Simulation summary

formula	space group	system	lab value	method	remark	result
Ag2CuIn	P4/mmm	-	-	PET-OMat-S (machine-learned potential)	-	Hill shear modulus 22.59 GPa; isotropic Young's modulus in the Voigt–Reuss–Hill (VRH) scheme 62.49 GPa; single-crystal elastic constant C11 104.9 GPa; single-crystal elastic constant C12 91.76 GPa; single-crystal elastic constant C13 74.40 GPa; single-crystal elastic constant C33 110.5 GPa
SrSiAs$_2$	I$\bar{4}$2d	-	-	r2SCAN	-	calculated smallest direct gap 1.379 eV
Na$_2$SbO$_3$F	I4mm	-	-	r2SCAN	-	E$_f$ -1.97 eV per atom
YAlF$_6$	Fm$\bar{3}$m	-	-	r2SCAN	-	lowest q = 0 optical phonon frequency ν$_{opt}$ (minus sign if imaginary) -25.44 cm⁻¹; mean electronic dielectric constant ε$_∞$ 1.887; zero-frequency electronic refractive index (directional average) 1.374; linear birefringence (e-ray index minus o-ray index) 0.000
Hf$_4$AgZnN$_2$	P$\bar{6}$m2	-	-	PET-MAD-S 1.6 (machine-learned potential)	-	E$_f$ -0.99 eV per atom
Mn$_2$Mo	I4/mmm	-	-	r2SCAN+rVV10	doubtful	atomic volume 14.3 A^3/atom
Ge$_2$N$_2$O	Cmc2$_1$	-	volume = 13.68 Å³/atom (diffraction)	PBEsol	-	atomic volume 13.9 A^3/atom
Cs2PbCl3I	I4mm	-	-	HSE06	-	calculated band gap 3.32 eV
TaHfMoP$_3$	R3	-	-	PET-OMAD-S (machine-learned potential)	-	Hill shear modulus 112.5 GPa; isotropic Young's modulus in the Voigt–Reuss–Hill (VRH) scheme 280.6 GPa; single-crystal elastic constant C11 259.8 GPa; single-crystal elastic constant C12 104.5 GPa; single-crystal elastic constant C13 148.8 GPa; single-crystal elastic constant C33 397.9 GPa
Hf3ZrN4	Pmmm	-	-	BLYP	-	atomic volume 12.2 A^3/atom
Cd$_3$Hg$_2$Zn$_3$S$_8$	P3m1	(0001) plane strained biaxially by -1%	-	Stillinger-Weber (force field)	-	atomic volume 22.6 A^3/atom
CaPb2Br6	R-3m	-	-	optB88-vdW	-	single-crystal elastic constant C13 13.80 GPa; single-crystal elastic constant C33 21.43 GPa; single-crystal elastic constant C44 9.24 GPa; Poisson's ratio from the Hill-averaged bulk and shear moduli 0.303
β-PdCu	-	(111) plane strained biaxially by -1.5%	-	MEAM (force field)	without LO-TO splitting	highest Γ-point phonon frequency 193 cm⁻¹
Zn$_2$STe	C2	-	ZnS0.5Te0.5 (alloy): band gap = 2.36 eV	r2SCAN	-	calculated band gap 1.42 eV
CuSc$_2$CrO$_6$	C2/m	-	-	r2SCAN	-	net spin moment 0.30 μ_B/atom
Ta$_2$Ag	P4/nmm	same cell size and shape as Ta$_2$Pd	-	MACE-MPA-0 (machine-learned potential)	without LO-TO splitting	highest Γ-point phonon frequency 161 cm⁻¹